r2SCAN gives Cd4Cu2S5O in C2/m (lattice fixed to that of Ca4Cu2S5O) a computed E_gap of 0.0 eV.
HSEsol predicts that Sb3Te4 in P63/m (on the lattice of Sb3Se4) has a computed E_gap of 0.0 eV.
HSE06 gives Ti4SnSiC2 in P-6m2 a D(E) averaged from about 0.2 eV below to about 0.2 eV above EF of 0.308 states/eV per atom.
PET-OMat-S (machine-learned potential) predicts that NdPt2Zn3 in P6/mmm has a C44 of 39.77 GPa, a Poisson's ratio (Voigt–Reuss–Hill average) of 0.320, an isotropic aggregate VP of 3.898 km/s, a S-wave velocity of the polycrystalline material of 2.004 km/s and a Debye temperature from elastic constants of 254.2 K.
r2SCAN predicts that Ta2Ti2WRu3 in P4mm has a bulk modulus B of 237 GPa.
r2SCAN gives Zr8CoPd3 in P4/mmm (lattice fixed to that of Ti8CoPd3) a D(E) averaged from about 0.4 eV below to about 0.4 eV above EF of 0.652 states/eV per atom.
GLLB-SC gives tetragonal cesium perrhenate in I4_1/amd (P = 8 GPa) a computed E_gap of 6.5 eV.
PET-OMat-S (machine-learned potential) gives V5Au7 in C2/m a Voigt–Reuss–Hill shear modulus of 53.78 GPa, a Hill-averaged Young's modulus of 142.7 GPa, a Poisson's ratio (Voigt–Reuss–Hill average) of 0.326, an isotropic aggregate VP of 3.845 km/s, a S-wave velocity of the polycrystalline material of 1.953 km/s and a Debye temperature from elastic constants of 258.4 K.
PBEsol gives La2NTeF in C2/m (remark: doubtful) a hole eff. mass (directional harmonic avg.) of 0.636 mₑ.
PBEsol gives AgAlSnSe4 in I-4 a ΔHf of -0.5 eV atom⁻¹.
r2SCAN predicts that Y2Pd6In in P-3m1 has a Voigt–Reuss–Hill shear modulus of 21.04 GPa, a Hill-averaged Young's modulus of 59.70 GPa, a C11 of 185.7 GPa, a C12 of 88.89 GPa, a C13 of 102.6 GPa and a C33 of 146.3 GPa.
N12 predicts that Rb3FeH6 in Fm-3m has a volume per atom of 16 Å3/atom.
PBEsol gives Pt5Cu2Al7 in Cmmm (lattice fixed to that of Ni5Cu2Al7) a D(E) averaged from about 0.4 eV below to about 0.4 eV above EF of 0.240 states/eV per atom.
r2SCAN gives W2N (ditungsten nitride) in P4_2/mnm (lattice fixed to that of Ti2N) a mean nearest-neighbor separation of 1.975 Å and a mean bond length between the W site and its 3 nearest neighbours of 2.085 Å.
HSE06 gives Al2Zr2Se3S3 in Pm a ΔHf of -1.2 eV atom⁻¹.
LDA gives CaPb2S3 in P-3m1 a C33 of 100.4 GPa, a C44 of 54.29 GPa, a Poisson's ratio (Voigt–Reuss–Hill average) of 0.270, an isotropic aggregate VP of 4.236 km/s, a S-wave velocity of the polycrystalline material of 2.379 km/s and a Debye temperature from elastic constants of 273.4 K.
HSE06 gives orthorhombic antiperovskite Ca3SiO in Pnma (P = 4.5 GPa) a computed lowest direct band-gap energy E_dir of 0.496 eV. Experimentally, Ca3SiO (Pnma) at ambient pressure has a band gap of 0.87 eV (powder, diffuse reflectance).
WC predicts that LaZn2GeC in Cmcm (under biaxial strain of +1.6% in the (001) plane, other dimensions fixed) has a computed E_gap of 0.0 eV.
WC gives SrPtGa6 in P4/mmm a computed E_gap of 0.0 eV.
r2SCAN+D3(BJ) predicts that CuS2C2O6H6 in P-1 (remark: doubtful) has a hole eff. mass (directional harmonic avg.) of 3.880 mₑ.
LDA gives Ni3Sb2 in Ibam (+1% (001) biaxial strain) a computed E_gap of 0.0 eV.
PET-OMat-S (machine-learned potential) predicts that VFeNi2 in P4/mmm (+1% (001) biaxial strain) has a volume per atom of 11 Å3/atom.
PET-OMat-S (machine-learned potential) gives Tm2PdPtAs2 in P-4m2 a Voigt–Reuss–Hill shear modulus of 39.13 GPa, a Hill-averaged Young's modulus of 104.4 GPa, a C11 of 163.6 GPa, a C12 of 63.97 GPa, a C13 of 86.52 GPa and a C33 of 141.8 GPa.
r2SCAN gives a nanosheet of InSiTe3 an electron band mass of 0.35 mₑ.